We ran PBE+D3(BJ) on WMoS2Se2 in P3m1 (+3.6% shear strain between [11-20] and [0001]) and found that its mean nearest-neighbour (NN) spacing is 2.455 Å, its minimum first-shell coordination distance d_min of W is 2.410 Å and its maximum first-shell W–neighbour separation r_max is 2.532 Å.
We ran DFT (PBEsol) on InGa₂Al₃Sb₆ in Pm and found that its ΔEf is -0.10 eV atom⁻¹.
We ran MACE-MPA-0 (machine-learned potential) on CoNiCuAl3 in Pm (-1.5% biaxial strain in the (010) plane) and found that its mean atomic volume is 12.1 Å^3/atom.
We ran DFT-LDA on KMgSb in P4/nmm ((001)-plane biaxial strain: -1%) (remark: doubtful) and found that its lowest Γ-point phonon frequency excluding acoustic modes (imaginary reported as negative) is 76.82 1/cm.
We ran PET-MAD-S 1.6 (machine-learned potential) on Al₇InN₄P₄ in Cm and found that its mean atomic volume is 15.4 Å^3/atom.
When HfTaN2 in Amm2 (+3% uniaxial strain along [001], other dimensions held) is calculated with PW91, the DOS near EF (about ±0.4 eV) is 0.320 states/eV per atom.
We ran HSE06@PBE on hexagonal CdSe and found that its theoretical E_gap is 1.45 eV. In experiments on CdSe (P63mc), the band gap is 1.8 eV (295 K).
When MnFe₂ in C2/m (under uniaxial strain of -1.5% in the [100] direction) is calculated with DFT (PBEsol) (remark: doubtful), the theoretical E_gap is 0.00 eV.
When Ta₄VC₅ in R3̄m is calculated with SCAN, the theoretical E_gap is 0.00 eV.
We ran DFT (PBEsol) on Zn3P2 in P-3m1 and found that its mean atomic volume is 16.2 Å^3/atom. In the lab, Zn3P2 (P42/nmc) shows a volume of 18.59 Å³/atom (diffraction).
We ran AM05 on TaCoAl₄ in R3̄m and found that its DOS near EF (about ±0.2 eV) is 0.645 states/eV per atom.
We ran DFT (PBE) on Sn₂Ge₃Se₃Te₂ in R3m (under uniaxial strain of -1.2% in the [010] direction) and found that its mean atomic volume is 27.6 Å^3/atom.
When GeSiO4 in I-4 is calculated with GW (G₀W₀@PBE), the theoretical minimum direct band gap is 7.776 eV.
When IrCo₂Cu₂Al₁₀ in P4mm ((001)-plane biaxial strain: +2%) is calculated with DFT (PBEsol), the DOS near EF (about ±0.4 eV) is 0.447 states/eV per atom and the ΔE vs. the undeformed cell is 7.620 meV/atom.
When InAlSb₂ in P3m1 (under uniaxial strain of -1% in the [112̄0] direction) is calculated with GLLB-SC, the mh* (harmonic average over directions) is 0.134 m0.
When a two-dimensional structure of MoO₃ is calculated with HSE06@PBE, the theoretical E_gap is 3.52 eV.
We ran PBE+D3 on NaLaBiI in P4/mmm and found that its theoretical E_gap is 0.00 eV.
When PbFe₂SnO₆ in R3 is calculated with HSE03, the net magnetization is 0.00 μB/atom.
When VNbCN in P3m1 ((0001)-plane biaxial strain: +1.5%) is calculated with DFT (r2SCAN), the DOS near EF (about ±0.2 eV) is 0.553 states/eV per atom, the mean magnitude of the group velocity on the Fermi surface is 3.463 10⁵ m/s, the ΔE vs. the undeformed cell is 9.289 meV/atom and the mean in-plane stress (negative in compression) is 9.780 GPa.
We ran DFT (PBE) on GaAlSb2 in P-4m2 and found that its mean atomic volume is 30.4 Å^3/atom.
When InAl5Sb6 in P31m (+2.4% biaxial strain in the (10-10) plane) is calculated with MACE-MPA-0+D3(BJ) (machine-learned potential), the mean atomic volume is 30.6 Å^3/atom.
When MgS₂ in P6₃/mmc is calculated with DFT (PBE), the lowest Γ-point phonon frequency excluding acoustic modes (imaginary reported as negative) is 46.97 1/cm.
When Dy₃Tb₅FeAl₃ in P6₃mc is calculated with DFT (PBE), the cell length a is 10.24 Å and the lattice parameter c is 6.821 Å.
When Ce2SrPbO6 in R3 is calculated with DFT (PBEsol), the mh* (harmonic average over directions) is 4.243 m0.
When YLu₂ScO₆ in R3 ((112̄0)-plane biaxial strain: +0.5%) is calculated with DFT (r2SCAN), the cell length a is 5.669 Å, the lattice parameter c is 15.54 Å, the ρ_calc is 6.704 g cm⁻³, the mean nearest-neighbour (NN) spacing is 2.155 Å, the minimum first-shell coordination distance d_min of Y is 2.190 Å and the maximum first-shell Y–neighbour separation r_max is 2.425 Å.
We ran DFT (r2SCAN) on Ag₃Ni₃Sn₂ in P6̄m2 and found that its mean atomic volume is 15.7 Å^3/atom.
When RuNi₃Si₄ in Pm is calculated with PET-OMat-S (machine-learned potential), the bulk modulus B0 is 179 GPa.
When ZnMnSb₂ in P4/nmm is calculated with PET-OMat-S (machine-learned potential) (remark: not the ground state; without LO-TO splitting), the top zone-centre optical mode is 202 1/cm.
We ran DFT (PBEsol) on Fe₂CoNi₅ in Pmmm and found that its cell length a is 3.470 Å, its b is 3.524 Å, its lattice parameter c is 6.932 Å, its ρ_calc is 9.092 g cm⁻³, its mean nearest-neighbour (NN) spacing is 2.449 Å and its minimum first-shell coordination distance d_min of Fe is 2.441 Å.
We ran DFT (PBEsol) on LuS in F4̄3m and found that its ρ_calc is 6.739 g cm⁻³, its mean nearest-neighbour (NN) spacing is 2.549 Å, its cell length a is 5.887 Å and its shortest Lu–X distance (X any atom) is 2.549 Å.
We ran MACE-MPA-0 (machine-learned potential) on SnC₂O₆ in C222 (remark: doubtful: it relaxed to a cell whose proportions differ from the given one's by over 8%) and found that its lowest Γ-point phonon frequency excluding acoustic modes (imaginary reported as negative) is -137.3 1/cm.
When MgCuSSe in P3m1 is calculated with DFT (PBE), the theoretical E_gap is 0.00 eV.